{"compound": "Ge4 S1 Se1 Te2", "space_group": "C2/m", "method": "HSE06@PBE", "calculated band-gap energy [eV]": 0.56}
{"compound": "La3Ru2Ga3", "space_group": "C2/m", "method": "GGA-PBEsol", "θD from the mean sound velocity [K]": 243.4}
{"compound": "As1 P2 Sr1", "space_group": "P-1", "method": "PET-OMAD-S (machine-learned potential)", "minimum optical phonon frequency ω_min at the Γ point (imaginary modes negative) [1/cm]": 68.66}
{"compound": "Rh1 Ta5", "space_group": "C2/m", "method": "r²SCAN", "D(E) averaged from about 0.2 eV below to about 0.2 eV above EF [states/eV per atom]": 0.551}
{"compound": "As1 Cs2 F6 Rb1", "space_group": "Fm-3m", "method": "vdW-DF3-opt1", "polycrystalline shear modulus in the Voigt-Reuss-Hill approximation [GPa]": 14.08, "VRH Young's modulus [GPa]": 37.52, "elastic stiffness constant C11 [GPa]": 79.35, "elastic stiffness constant C12 [GPa]": 16.16, "elastic stiffness constant C44 [GPa]": 7.63}
{"compound": "Co1 Ni3 Si4 Ti4", "space_group": "Pm", "method": "TPSS", "D(E) averaged from about 0.4 eV below to about 0.4 eV above EF [states/eV per atom]": 0.660}
{"compound": "Li1 Na1 Pb2 S3", "space_group": "Cm", "method": "GGA-PBEsol", "volume per atom [Å³/atom]": 25.5}
{"compound": "rubidium hexafluoroiridate(V) (RbIrF6)", "space_group": "R-3m", "method": "mBJ", "calculated band-gap energy [eV]": 1.37}
{"compound": "lanthanum trifluoride (LaF3)", "space_group": "P63/mmc", "system": "-1% uniaxial strain along [0001]", "experiment": "unstrained LaF3 (P63/mmc): volume = 13.70 Å³/atom (diffraction)", "method": "GGA-PBEsol", "volume per atom [Å³/atom]": 13.3}
{"compound": "Ge1 In2 O6 Pt1", "space_group": "R3", "system": "+3.6% uniaxial strain along [0001]", "method": "vdW-DF2", "calculated smallest direct gap [eV]": 1.009}
{"compound": "Mo1 Nb4 Ta2", "space_group": "C2/m", "system": "at 3 GPa", "method": "GGA-PBEsol", "D(E) averaged from about 0.2 eV below to about 0.2 eV above EF [states/eV per atom]": 1.110}
{"compound": "Hf2 Sn1", "space_group": "I4/mmm", "system": "+1.5% biaxial strain in the (001) plane", "method": "MACE-MPA-0 (machine-learned potential)", "E_strain [meV per atom]": 4.678, "avg. in-plane stress (+ = tension) [GPa]": 2.259}
{"compound": "C2 O1 Ti6", "space_group": "P42/mnm", "method": "GGA-PBEsol", "D(E) averaged from about 0.4 eV below to about 0.4 eV above EF [states/eV per atom]": 0.574, "polycrystalline shear modulus in the Voigt-Reuss-Hill approximation [GPa]": 120.1, "VRH Young's modulus [GPa]": 299.7, "elastic stiffness constant C11 [GPa]": 316.8, "elastic stiffness constant C12 [GPa]": 164.5, "elastic stiffness constant C13 [GPa]": 105.2}
{"compound": "InAl5N6", "space_group": "P3m1", "system": "-1% biaxial strain in the (0001) plane", "method": "GGA-PBEsol", "electron band mass [m_e]": 0.38}
{"compound": "Al1 Y1 Zn2", "space_group": "Fm-3m", "method": "HSE03", "calculated band-gap energy [eV]": 0.00}
{"compound": "Cd2 Mg1 S1 Se2", "space_group": "Cm", "method": "SCAN", "remark": "doubtful: it includes the strain energy of another functional's geometry", "heat of formation [eV per atom]": -0.99}
{"compound": "Ag1 Ge1 Rh2", "space_group": "Fm-3m", "method": "SevenNet-0 (machine-learned potential)", "elastic stiffness constant C11 [GPa]": 196.5, "elastic stiffness constant C12 [GPa]": 173.5, "elastic stiffness constant C44 [GPa]": -11.42}
{"compound": "Hg4 S1 Se1 Te2", "space_group": "P1", "method": "Stillinger-Weber (force field)", "bulk elastic modulus [GPa]": 49}
{"compound": "silver thiogallate (AgGaS2)", "space_group": "P3m1", "system": "+3% uniaxial strain along [11-20]", "experiment": "unstrained AgGaS2 (I-42d): volume = 21.30 Å³/atom (diffraction)", "method": "GGA-PBEsol", "volume per atom [Å³/atom]": 18.6}
{"compound": "Ru1 Sc1 Zn5", "space_group": "P4/mmm", "system": "-2.4% biaxial strain in the (001) plane", "method": "r²SCAN", "volume per atom [Å³/atom]": 16.4}
{"compound": "Cd1 In4 S1 Sb4", "space_group": "R3m", "method": "HSE", "calculated band-gap energy [eV]": 0.25}
{"compound": "Ag1 Hg1 K1 S2", "space_group": "C2/m", "system": "+1.5% biaxial strain in the (010) plane", "method": "GGA-PBEsol", "remark": "doubtful", "orientationally averaged effective hole mass (harmonic average) [m_e]": 0.214}
{"compound": "TaHf7N4", "space_group": "P3m1", "method": "r²SCAN", "density [g/cm^3]": 13.56, "mean distance to the closest neighbouring atom [Å]": 2.246, "cell parameter a [Å]": 3.201, "c lattice constant [Å]": 20.51, "mean Hf-site bond distance (CN = 3) [Å]": 2.255}
{"compound": "Ga3 In1 P4", "space_group": "P-4m2", "system": "on the lattice of InAl3P4", "method": "HSE", "calculated smallest direct gap [eV]": 2.200}